Computed values

| compound | space group | case | theory | remark | result | observed |
|---|---|---|---|---|---|---|
| cubic NbHf₃O₈ | Pm3̄m | +3% biaxial strain in the (001) plane, other dimensions held | PBEsol | doubtful: the average over energy may be far from the value at the Fermi level itself, and can even change the other way | DOS near EF (about ±0.4 eV) 0.331 states/eV per atom | - |
| tetragonal TiSnBa₂O₆ | P4mm | started as Pm | rSCAN | - | relative energy E_rel (reference: P4mm structure) 0.00 meV/atom | - |
| monoclinic InSc₄YN₆ | Cm | -4.5% uniaxial strain along [010] | r²SCAN | - | directional harmonic mean hole mass ⟨1/mh*⟩⁻¹ 0.472 m_e; energy relative to the unstrained structure 28.07 meV/atom; uniaxial stress (+ tensile, − compressive) -17.00 GPa | - |
| antifluorite SnK₂Cl₆ | - | -1% uniaxial strain along [111] | PBEsol | - | mean atomic volume 27.2 Å³/atom | unstrained SnK2Cl6 (Fm-3m): volume = 27.64 Å³/atom (diffraction) |
| cubic SnCsCl₃ | Pm3̄m | - | PBE+SOC | - | polycrystalline Poisson's ratio ν (Hill average) 0.312; polycrystalline P-wave velocity 3.286 km s⁻¹; polycrystalline transverse sound velocity 1.718 km s⁻¹; elastic Debye temperature θD 173.4 K | - |
| Fe4AsP | P4mm | -2.4% biaxial strain in the (001) plane | PBEsol | - | net magnetization 0.00 Bohr magnetons per atom | - |
| Ga2B3N4As | Imm2 | - | HSE03 | - | computed band gap 1.21 eV | - |
| PdSeS | P21/c | +1% uniaxial strain along [001] | rev-vdW-DF2 | - | uniaxial stress (+ tensile, − compressive) -0.256 GPa | - |
| rhombohedral MoTeSe | R3m | +3% biaxial strain in the (0001) plane, other dimensions held | GW (G₀W₀@PBE) | - | computed band gap 0.82 eV | - |
| trigonal AlSc₂N₃ | P3̄m1 | +3% uniaxial strain along [1-100], other dimensions held | PBEsol | - | lowest ω_opt(Γ) (< 0 if imaginary) 172.7 cm^-1 | - |
| orthorhombic Al₂Ga₂AsP₃ | Fmm2 | - | HSE06@PBE | - | computed band gap 2.09 eV | - |
| rhombohedral ZnSnSe₂ | R3m | - | rev-vdW-DF2 | doubtful | effective mass of electrons 0.37 m_e | - |
| trigonal Sn₂Si₆C₇Ge | P3m1 | - | MACE-MPA-0 (machine-learned potential) | - | mean atomic volume 13.1 Å³/atom | - |
| TiO₂(B) | - | - | LDA | - | directional harmonic mean hole mass ⟨1/mh*⟩⁻¹ 3.759 m_e | TiO2 (anatase, I41/amd): hole mass = 0.8 m_e |
| zincite (ZnO) | - | - | Tersoff (force field) | - | mean atomic volume 11.8 Å³/atom | volume = 11.90 Å³/atom (298 K, diffraction) |
| RbAu3Se2 | P-3m1 | +0.75% uniaxial strain along [0001] | PBE | - | mean atomic volume 32.2 Å³/atom | unstrained RbAu3Se2 (P-3m1): volume = 28.17 Å³/atom (diffraction) |
| Y2MnNiO6 | P-6m2 | - | PBEsol | - | ΔEf -2.44 eV/atom | - |
| trigonal Al₂LaGe₂ | P3̄m1 | - | PBE+D3(BJ) | - | computed band gap 0.00 eV | band gap = 0 eV (a metal, no gap) |
| ZrNb2IrSi4 | Pm | - | PBE | - | computed band gap 0.00 eV | - |
| orthorhombic Zn₂MgO₃ | C222₁ | - | rigid-ion Morse (force field) | - | mean atomic volume 11.8 Å³/atom | - |
| monoclinic CSi₇ | Pm | - | LDA | doubtful: it includes the strain energy of another functional's geometry | ΔEf 0.17 eV/atom | - |
| monoclinic NbCrTe₄ | P2/m | - | LDA | - | ΔEf -0.22 eV/atom | - |
| trigonal NbTiCN | P3m1 | on the lattice of TiMoCN | PBE | - | nearest-neighbor distance averaged over all atoms 2.175 Å; ⟨dNN⟩ (Nb site, 6-fold coordination) 2.207 Å | - |
| cubic NbDySrBaO₆ | F4̄3m | - | PBE | - | a-axis lattice constant 8.476 Å; mass per unit volume 6.288 g/cm^3; nearest-neighbor distance averaged over all atoms 2.224 Å | - |
| SnTiSe₄ | - | 2D sheet, +1.5% biaxial strain in its plane | PBE | - | E_vac − EF 5.92 eV | - |
| orthorhombic PbSi₃CGe₃ | Pmm2 | - | PET-OMAD-S (machine-learned potential) | - | mean atomic volume 20.2 Å³/atom | - |
| scheelite WSrO₄ | - | +2.4% uniaxial strain along [001] | PBEsol | - | mean strain normal to the load axis -0.546 % | - |
| monoclinic SnSi₃O₈ | C2 | - | GW (G₀W₀@PBE) | - | computed band gap 6.60 eV | - |
| CsCu2Br3 | Cmcm | - | PBE+D3(BJ) | - | directional harmonic mean hole mass ⟨1/mh*⟩⁻¹ 1.937 m_e | - |
| rhombohedral Cu₂NiCo₂ | R3m | - | EAM (force field) | without LO-TO splitting | ω_max(Γ) 298 cm^-1 | - |
| GeSiO4 | C2 | -3.6% biaxial strain in the (001) plane, other dimensions held | rigid-ion Morse (force field) | - | energy relative to the unstrained structure 11.12 meV/atom; average in-plane stress (tensile positive) -2.141 GPa | - |
| hexagonal ReMoSe₄ | P6̄m2 | - | LDA | doubtful: it includes the strain energy of another functional's geometry | ΔEf -0.42 eV/atom | - |